First-principles data

## VO<sub>2</sub>(R), uniaxial strain ε = -1.2% along [001]
DFT-PBE results
a: 4.604 angstrom
cell length c: 2.808 angstrom
theoretical density: 4.626 g/cm³
⟨d<sub>NN</sub>⟩: 1.918 angstrom
shortest O nearest-neighbour distance: 1.918 angstrom
largest O–ligand distance in the first coordination shell: 1.949 angstrom
experimental value: unstrained VO2 (rutile, P42/mnm): a = 4.54 Å (X-ray diffraction); unstrained VO2 (tetragonal, P42/mnm): density = 4.65 g/cm³ (theoretical density)

## monoclinic ordered PdGe<sub>0.5</sub>Si<sub>0.5</sub> (P2<sub>1</sub>/m, No. 11), uniaxial strain ε = +1.5% along [010]
DFT-PBE results
a: 5.703 angstrom
b lattice parameter: 3.556 angstrom
cell length c: 6.261 angstrom
theoretical density: 8.201 g/cm³
⟨d<sub>NN</sub>⟩: 2.476 angstrom
shortest Pd nearest-neighbour distance: 2.441 angstrom

## PtCu5Sn6 (C2/m), +2% biaxial strain in the (001) plane
DFT-PBEsol results
a: 12.67 angstrom
b lattice parameter: 4.201 angstrom
cell length c: 8.569 angstrom
theoretical density: 8.917 g/cm³
⟨d<sub>NN</sub>⟩: 2.598 angstrom
shortest Sn nearest-neighbour distance: 2.639 angstrom

## rhombohedral InGa<sub>3</sub>B<sub>4</sub>O<sub>12</sub> (R32, No. 155), -1.6% biaxial strain parallel to (0001)
DFT-PBE results
a: 9.369 angstrom
cell length c: 7.567 angstrom
theoretical density: 4.843 g/cm³
⟨d<sub>NN</sub>⟩: 1.506 angstrom
shortest O nearest-neighbour distance: 1.361 angstrom
largest O–ligand distance in the first coordination shell: 1.383 angstrom

## monoclinic InGa<sub>3</sub>Al<sub>2</sub>N<sub>6</sub> (Cm, No. 8), uniaxial strain ε = +1% along [100]
DFT-PBEsol results
a: 12.00 angstrom
b lattice parameter: 3.201 angstrom
cell length c: 7.610 angstrom
theoretical density: 5.441 g/cm³
⟨d<sub>NN</sub>⟩: 1.933 angstrom
shortest In nearest-neighbour distance: 2.087 angstrom

## orthorhombic ordered InTe<sub>0.5</sub>S<sub>0.5</sub> (Fmmm, No. 69), -0.8% biaxial strain parallel to (001)
DFT-r2SCAN results
a: 6.929 angstrom
b lattice parameter: 11.66 angstrom
cell length c: 11.84 angstrom
theoretical density: 5.409 g/cm³
⟨d<sub>NN</sub>⟩: 2.820 angstrom
shortest Te nearest-neighbour distance: 2.808 angstrom

## orthorhombic Mn<sub>3</sub>Fe<sub>9</sub>Co<sub>4</sub> (Pmmm, No. 47), uniaxial strain ε = -1.5% along [001]
DFT-PBE results
a: 5.698 angstrom
b lattice parameter: 5.700 angstrom
cell length c: 5.594 angstrom
theoretical density: 8.255 g/cm³
⟨d<sub>NN</sub>⟩: 2.450 angstrom
shortest Co nearest-neighbour distance: 2.452 angstrom

## Ta5NbC3 (Cm), -3% biaxial strain in the (100) plane
DFT-r2SCAN results
a: 16.54 angstrom
b lattice parameter: 3.022 angstrom
cell length c: 4.798 angstrom
theoretical density: 14.31 g/cm³
⟨d<sub>NN</sub>⟩: 2.152 angstrom
shortest C nearest-neighbour distance: 2.147 angstrom

## Ge4SSe2Te (Pm), +1.5% uniaxial strain along [010]
rev-vdW-DF2 results
a: 4.402 angstrom
b lattice parameter: 3.977 angstrom
cell length c: 11.05 angstrom
theoretical density: 5.221 g/cm³
⟨d<sub>NN</sub>⟩: 2.564 angstrom
shortest Ge nearest-neighbour distance: 2.426 angstrom

## beta1-Ni<sub>3</sub>Si
DFT-PBE results
a: 3.505 angstrom
theoretical density: 7.871 g/cm³
⟨d<sub>NN</sub>⟩: 2.479 angstrom
experimental value: a = 3.507 Å (Cu3Au type), density = 7.87 g/cm³ (cubic, calculated from X-ray lattice constants)

## monoclinic Ge<sub>6</sub>SeTe<sub>5</sub> (Cm, No. 8)
DFT-r2SCAN results
a: 7.739 angstrom
b lattice parameter: 4.150 angstrom
cell length c: 20.41 angstrom
theoretical density: 5.846 g/cm³
⟨d<sub>NN</sub>⟩: 2.760 angstrom
β (conventional cell): 92.80 deg

## rhombohedral InAlPBi (R3m, No. 160), -4.5% biaxial strain parallel to (0001)
DFT-PBEsol results
a: 4.128 angstrom
cell length c: 21.70 angstrom
theoretical density: 5.939 g/cm³
⟨d<sub>NN</sub>⟩: 2.470 angstrom
shortest P nearest-neighbour distance: 2.352 angstrom
largest P–ligand distance in the first coordination shell: 2.538 angstrom

## In2Ga4ScAlSe12 (P1)
DFT-PBEsol results
a: 7.787 angstrom
b lattice parameter: 8.464 angstrom
cell length c: 8.491 angstrom
theoretical density: 5.395 g/cm³
⟨d<sub>NN</sub>⟩: 2.499 angstrom
shortest Ga nearest-neighbour distance: 2.424 angstrom

## tetragonal BaFe<sub>2</sub>As<sub>2</sub> (I4/mmm, No. 139)
DFT-PBEsol results
a: 3.918 angstrom
cell length c: 12.41 angstrom
theoretical density: 6.952 g/cm³
⟨d<sub>NN</sub>⟩: 2.512 angstrom
shortest As nearest-neighbour distance: 2.300 angstrom
largest As–ligand distance in the first coordination shell: 2.300 angstrom
experimental value: a = 3.957, c = 12.969 Å (tetragonal ThCr2Si2-type, 175 K, neutron powder diffraction)

## tetragonal BaPbHf<sub>2</sub>O<sub>6</sub> (P4/mmm, No. 123), +0.75% biaxial strain parallel to (110)
DFT-PBEsol results
a: 4.136 angstrom
cell length c: 8.321 angstrom
theoretical density: 9.303 g/cm³
⟨d<sub>NN</sub>⟩: 2.236 angstrom
shortest Pb nearest-neighbour distance: 2.906 angstrom
largest Pb–ligand distance in the first coordination shell: 2.944 angstrom

## monoclinic ordered MoSe<sub>1.75</sub>Te<sub>0.25</sub> (Pm, No. 6), +1.5% biaxial strain parallel to (001)
PBE+D3(BJ) results
a: 5.799 angstrom
b lattice parameter: 3.351 angstrom
cell length c: 12.79 angstrom
theoretical density: 7.110 g/cm³
⟨d<sub>NN</sub>⟩: 2.551 angstrom
shortest Se nearest-neighbour distance: 2.531 angstrom